Relaxed structures from a DFT study of interstitial Ti in CdS (P63mc)

They can include metastable forms and reference structures, such as a clean host or a free molecule. Learned potentials proposed many of the starting structures, and made any amorphous part.

A periodic cell (Cd24S24Ti, charge +1, net moment 1 μB), relaxed in DD-RSH-CAM with forces of up to 0.12 eV/Å left:
49
Lattice="8.2872 0 -6.7361 -4.1436 7.1769 -6.7361 4.1436 7.1769 6.7361" pbc="T T T"
Ti 4.139 7.154 -12.556
S 1.964 8.329 -7.55
S 6.215 8.478 -7.555
S 4.202 4.709 -7.508
Cd 2.169 5.972 -6.694
Cd 6.146 6.101 -6.709
Cd -0.097 9.54 -6.673
Cd 4.052 9.46 -6.711
Cd 8.284 9.659 -6.66
S 8.294 2.234 -4.377
S -2.2 6.063 -4.338
S 6.374 13.215 -4.343
S 6.187 5.953 -4.201
S 2.077 6.057 -4.186
S 4.225 9.565 -4.204
S 4.1 2.391 -4.13
S 8.344 9.522 -4.134
S 0.06 9.62 -4.145
Cd 8.248 4.698 -3.5
Cd -0.023 4.872 -3.489
Cd 4.23 11.978 -3.502
Cd 2.04 1.203 -3.276
Cd 6.161 1.224 -3.315
Cd 4.105 4.796 -3.337
Cd 6.261 8.33 -3.331
Cd -1.983 8.438 -3.322
Cd 2.143 8.436 -3.309
Cd 8.296 11.866 -3.261
Cd 0.054 12.003 -3.316
S 8.018 4.608 -0.966
S -0.039 5.088 -0.959
S 4.397 11.835 -0.968
S 4.01 4.741 -0.803
S 6.282 8.299 -0.799
S 2.076 8.49 -0.781
S 1.916 1.095 -0.687
S 10.497 8.272 -0.688
S 0.005 12.129 -0.722
Cd 0 2.79 -0.208
Cd 10.012 5.757 -0.205
Cd 2.413 12.953 -0.147
Cd 6.07 5.926 0.028
Cd 2.07 6.11 0.048
Cd 4.236 9.504 0.046
Cd 8.341 9.48 0.08
S 2.07 5.937 2.592
S 6.265 6.008 2.565
S 4.138 9.61 2.592
Cd 2.124 8.324 3.448
